formula & space group & system & functional & remark & result & expt. \\
\hline
trigonal Mg$_{2}$PbCl$_{6}$ & P$\bar{3}$1m, trigonal & biaxially strained by +1.5% in the (0001) plane & DFT-HSE06 & doubtful & average electron effective mass 0.85 m_0 & - \\
scheelite-type lutetium vanadate & I4$_{1}$/a, tetragonal & biaxially strained by +0.8% in the (001) plane & DFT-HSE06 & - & relative change in the (001) interplanar spacing -0.714 % & - \\
monoclinic CdHg$_{3}$Mg$_{4}$S$_{2}$Se$_{6}$ & Cm, monoclinic & [010] axis strained uniaxially by -2% & DFT-HSE06 & - & calculated direct gap E$_{g}$,dir 1.161 eV; energy difference ΔE with respect to the unstrained lattice 1.724 meV per atom; uniaxial tensile stress (negative in compression) -0.980 GPa & - \\
MnP-type palladium monogermanide & - & biaxially strained by -2.4% in the (001) plane & SevenNet-0 (machine-learned potential) & - & V/N 16 A^3/atom & unstrained PdGe (Pnma): volume = 15.75 Å³/atom (diffraction) \\
hexagonal NbSiC$_{2}$ & P6$_{3}$mc, hexagonal & - & PET-OMAD-S (machine-learned potential) & - & minimum optical phonon frequency ω$_{min}$ at the Γ point (imaginary modes negative) 78.97 cm-1 & - \\
orthorhombic HfCoGe & Pnma, orthorhombic & biaxially strained by +2.4% in the (001) plane & DFT-PBEsol & - & V/N 15 A^3/atom & - \\
tetragonal ZnIn$_{2}$GeAs$_{4}$ & I$\bar{4}$2m, tetragonal & - & DFT-HSE06 & - & E$_{form}$ -0.3 eV per atom & - \\
trigonal Gd$_{2}$S$_{2}$Te & P$\bar{3}$m1, trigonal & lattice fixed to that of Ac$_{2}$S$_{2}$Te & DFT-r2SCAN & - & net spin moment 2.8 μB/atom & - \\
trigonal W$_{2}$Mo$_{2}$Se$_{3}$Te$_{5}$ & P3m1, trigonal & - & optB88-vdW & doubtful & average electron effective mass 0.90 m_0 & - \\
γ′-trinickel aluminide & - & - & DFT-r2SCAN & - & net spin moment 0.2 μB/atom & saturation moment per atom = 0.0575 μB (L12) \\
Ti3MoRu3Co & P4mm & +2% biaxial strain in the (100) plane & DFT-PBEsol & - & DOS within ~0.2 eV of E$_{F}$ 0.608 states/eV per atom; spin polarization ratio near the Fermi energy -9.43 %; largest local spin magnetic moment μ$_{spin}$ 1.256 Bohr magnetons; energy difference ΔE with respect to the unstrained lattice 14.03 meV per atom; average of the two in-plane principal stresses (tension taken as positive) 7.992 GPa & - \\
triclinic ZnSc$_{3}$AsTe$_{4}$ & P1, triclinic & - & DFT-r2SCAN & - & mass density 4.274 g/cm³; average nearest-neighbor distance 2.647 Å; unit cell dimension a 7.653 Å; lattice constant b 7.656 Å; c lattice constant 11.68 Å; ⟨d⟩ from the Sc site to its 4 NNs 2.759 Å & - \\
orthorhombic C$_{2}$Cl$_{4}$N$_{3}$As & Cmcm, orthorhombic & lattice fixed to that of C$_{2}$Cl$_{4}$N$_{3}$P & DFT-r2SCAN & - & directionally averaged hole effective mass (harmonic mean) 1.748 m_0 & - \\
orthorhombic BaSr$_{3}$SeTe$_{3}$ & Amm2, orthorhombic & - & DFT-HSE06 & - & calculated direct gap E$_{g}$,dir 2.462 eV; directionally averaged hole effective mass (harmonic mean) 0.395 m_0 & - \\
Zr8OsRu & P-1 & - & PET-OMat-S (machine-learned potential) & - & V/N 21 A^3/atom & - \\
Y3Ru2Zn4 & C2/m & +1% biaxial strain in the (001) plane & DFT-HSE06 & - & DOS within ~0.2 eV of E$_{F}$ 0.453 states/eV per atom; energy difference ΔE with respect to the unstrained lattice 1.282 meV per atom; average of the two in-plane principal stresses (tension taken as positive) 1.018 GPa & - \\
rhombohedral HgMn$_{3}$S$_{2}$Te$_{2}$ & R3m, rhombohedral & - & DFT-HSE06 & - & net spin moment 1.9 μB/atom & - \\
orthorhombic MoMn$_{2}$B$_{4}$ & Immm, orthorhombic & - & RPA@PBEsol & doubtful: it includes the strain energy of another functional's geometry & E$_{form}$ -0.4 eV per atom & - \\
monoclinic PdNiSn$_{2}$ & P2$_{1}$/m, monoclinic & at p = 6 GPa & DFT-PBEsol & - & DOS within ~0.2 eV of E$_{F}$ 0.270 states/eV per atom & - \\
orthorhombic Cu$_{6}$GaSb & Pmm2, orthorhombic & at p = 10 GPa & r²SCAN+D3(BJ) & - & DOS within ~0.2 eV of E$_{F}$ 0.246 states/eV per atom & - \\
tetragonal Zr$_{3}$ZnIn$_{2}$ & P4/mmm, tetragonal & - & DFT-PBEsol & - & C$_{33}$ 151.5 GPa; C$_{44}$ 80.29 GPa; Hill-averaged Poisson ratio 0.293; longitudinal sound speed in the polycrystalline material 4.723 km/s; transverse wave speed c$_{T}$ in a polycrystalline solid 2.555 km/s; Debye temperature (elastic) 312.4 K & - \\
rhombohedral AgZnIn$_{2}$ & R$\bar{3}$m, rhombohedral & +2.4% biaxial (0001) strain at constant perpendicular cell length & DFT-HSE06 & - & calculated E$_{g}$ 0.0 eV & - \\
hexagonal dilithium peroxide & - & +1.5% axial strain along [1$\bar{1}$00] at fixed cross-section & DFT-HSE06 & doubtful & directionally averaged hole effective mass (harmonic mean) 2.490 m_0 & - \\
monoclinic Y$_{6}$As$_{5}$S & C2/m, monoclinic & - & DFT-r2SCAN & - & E$_{form}$ -2.0 eV per atom & - \\